When IrBi2 (space group C2/m) is calculated with MACE-MPA-0 (machine-learned potential), the average volume per atom is 27.3 Å^3/atom.

We ran PET-MAD-S 1.6+D3(BJ) (machine-learned potential) on GeBiTe3 (space group P-31m) and found that its average volume per atom is 33.3 Å^3/atom.

We ran rVV10 on HfTaSe2Te2 (space group Cm) and found that its average volume per atom is 26.7 Å^3/atom.

We ran PBEsol on Ba2CuF6 (space group Cmce) and found that its average volume per atom is 15.0 Å^3/atom. Experimentally, Ba2CuF6 (Cmce) has a volume of 15.09 Å³/atom (diffraction).

We ran PET-OMat-S (machine-learned potential) on Ni2SeTe2 (space group P-1) and found that its average volume per atom is 20.6 Å^3/atom.

When rock-salt BaO (space group Fm-3m) is calculated with rigid-ion Morse (force field), the average volume per atom is 20.8 Å^3/atom.

We ran PET-OMat-S (machine-learned potential) on Sr2CaSnTe4 (space group P2/m) and found that its average volume per atom is 35.6 Å^3/atom.

We ran GFN1-xTB (tight binding) on Pb6STe5 (space group C2/m) and found that its average volume per atom is 28.7 Å^3/atom.

When Cs4RbCuSb2 (space group R-3m) is calculated with HSE06, the average volume per atom is 44.9 Å^3/atom.

We ran r2SCAN+rVV10 on ordered W0.5Mo0.5Te2 (space group Cmm2) and found that its average volume per atom is 26.3 Å^3/atom.

We ran r2SCAN on InGaAlTe4 (space group I-4) (remark: doubtful: it relaxed to a cell whose proportions differ from the given one's by over 8%) and found that its average volume per atom is 34.6 Å^3/atom.

We ran PBEsol on Ti8Ta4CoNi3 (space group I4/mmm) and found that its average volume per atom is 15.0 Å^3/atom.

When HfZrCTe (space group P-3m1) is calculated with MACE-MPA-0 (machine-learned potential), the average volume per atom is 17.7 Å^3/atom.

When ordered Cs0.2Rb0.8I (space group Immm) is calculated with PBEsol, the average volume per atom is 50.0 Å^3/atom.

We ran PET-MAD-S 1.6 (machine-learned potential) on Y2Cu3Al2 (space group C2/m) and found that its average volume per atom is 18.2 Å^3/atom.

We ran HISS on Nb4CoIr3Pb4 (space group P-43m) and found that its average volume per atom is 19.6 Å^3/atom.